DFT-PBE predicts that zinc-blende HgTe has a volume of 37.0 Å³/atom. As measured, it has a volume of 33.70 Å³/atom (diffraction). DFT-PBE gives AlB2N2P (#119) a volume of 9.5 Å³/atom. PET-MAD-S 1.6 (machine-learned potential) predicts that ordered Sc0.5Ga0.5N (#166) (biaxial ε∥ = +0.5%, (0001) plane) has a volume of 10.4 Å³/atom. r²SCAN+rVV10 predicts that LiMg2P2 (lithium magnesium phosphide) (#139) has a volume of 19.6 Å³/atom. DFT-PBEsol gives Heusler SnPd2Ti a volume of 16.2 Å³/atom. DFT (LDA) predicts that half-Heusler CoTiSb (at a pressure of 2 GPa) has a volume of 15.8 Å³/atom. DFT-PBE predicts that fluorite CdF2 has a volume of 13.8 Å³/atom. Measurements on CdF2 (Fm-3m) find a volume of 13.03 Å³/atom (diffraction). rSCAN predicts that ordered Ga0.5Al0.5P (#156) has a volume of 20.5 Å³/atom. PET-OMAD-S (machine-learned potential) predicts that BaAlGa (P-6m2) has a volume of 28.9 Å³/atom. DFT-PBE predicts that AuCu3-type Sn3La has a volume of 27.8 Å³/atom. Experimentally, Sn3La (Pm-3m) has a volume of 27.34 Å³/atom (diffraction). DFT (LDA) gives AlBN2 (#6) a volume of 9.2 Å³/atom. rev-vdW-DF2 gives hexagonal NbB2 a volume of 9.2 Å³/atom. DFT-r2SCAN predicts that ordered MoAs0.5P0.5 (#187) has a volume of 15.2 Å³/atom. DFT-PBEsol gives ZrHf2C3 (zirconium hafnium carbide) (#164) a volume of 12.4 Å³/atom. SevenNet-0 (machine-learned potential) predicts that Sr2Bi (I4/mmm) has a volume of 40.3 Å³/atom. Measurements on it find a volume of 36.98 Å³/atom (diffraction). MEAM (force field) gives Ir (uniaxially strained by +3.6% along [001]) a volume of 14.4 Å³/atom. As measured, unstrained Ir (Fm-3m) has a volume of 14.15 Å³/atom (diffraction). DFT-PBEsol predicts that FeSi-type ReSi has a volume of 13.5 Å³/atom. Experimentally, it has a volume of 13.61 Å³/atom (diffraction). DFT-PBEsol gives ordered Sr0.25Ca0.75 (#221) a volume of 43.2 Å³/atom. rSCAN gives ordered Ge0.75Si0.25 (#156) a volume of 22.1 Å³/atom. RPBE predicts that hexagonal WC (P-6m2) has a volume of 10.7 Å³/atom. In the lab, it shows a volume of 10.32 Å³/atom (diffraction). DFT (LDA) predicts that Li2PdGa intermetallic (#216) has a volume of 13.1 Å³/atom. EAM (force field) gives Au (biaxial ε∥ = -2%, (001) plane) a volume of 16.9 Å³/atom. In experiments on unstrained Au (Fm-3m), the volume is 16.96 Å³/atom (diffraction). DFT-r2SCAN gives delta′-NbN (P63/mmc) (+1.2% biaxial strain in the (0001) plane) a volume of 10.8 Å³/atom. Experimentally, unstrained NbN (P63/mmc) has a volume of 10.55 Å³/atom (diffraction). rigid-ion Morse (force field) gives MgZnO2 (P-4m2) a volume of 11.9 Å³/atom.